{"formula": "Cu3SbSe4", "sg": "I-42m, no. 121", "xc": "r²SCAN", "remark": "doubtful: it includes the strain energy of another functional's geometry", "formation energy [eV atom⁻¹]": -0.23, "measured": "formation enthalpy = -178.6 kJ/mol (powder, 298 K, EMF)"}
{"formula": "PdNiSi2", "sg": "Pmmn", "xc": "r²SCAN", "formation energy [eV atom⁻¹]": -0.39}
{"formula": "NiCuAl2", "sg": "P4/mmm", "xc": "LDA", "formation energy [eV atom⁻¹]": -0.48}
{"formula": "Pt3SSe5", "sg": "R3, no. 146", "case": "two-dimensional crystal, 1 layer", "xc": "PBE+D3(BJ)", "formation energy [eV atom⁻¹]": -0.23}
{"formula": "AlGa3In2P6", "sg": "Cm, no. 8", "xc": "r²SCAN", "remark": "doubtful: it includes the strain energy of another functional's geometry", "formation energy [eV atom⁻¹]": -0.47}
{"formula": "Sr2ZrRuO6", "sg": "C2/m", "xc": "MACE-MPA-0 (machine-learned potential)", "formation energy [eV atom⁻¹]": -2.58}
{"formula": "Pb2SSe", "sg": "P4/nmm, no. 129", "xc": "TPSS", "remark": "doubtful: it includes the strain energy of another functional's geometry", "formation energy [eV atom⁻¹]": -0.56}
{"formula": "As6Nb3P2Ta", "sg": "Cm, no. 8", "xc": "r²SCAN", "remark": "doubtful: it includes the strain energy of another functional's geometry", "formation energy [eV atom⁻¹]": -0.63}
{"formula": "CdCl4Hg", "sg": "C2/m, no. 12", "case": "two-dimensional crystal, 1 layer", "xc": "PBE+D3", "remark": "doubtful: it includes the strain energy of another functional's geometry", "formation energy [eV atom⁻¹]": -0.89}
{"formula": "Ta2Nb2CN3", "sg": "Cmm2", "xc": "GGA-PBE", "formation energy [eV atom⁻¹]": -0.96}
{"formula": "Bi3O4ScSe2", "sg": "Amm2, no. 38", "xc": "LDA", "remark": "doubtful: it includes the strain energy of another functional's geometry", "formation energy [eV atom⁻¹]": -1.62}
{"formula": "SnPt2Se6", "sg": "C2/m", "xc": "PET-OMAD-S (machine-learned potential)", "remark": "doubtful: it includes the strain energy of another functional's geometry", "formation energy [eV atom⁻¹]": -0.41}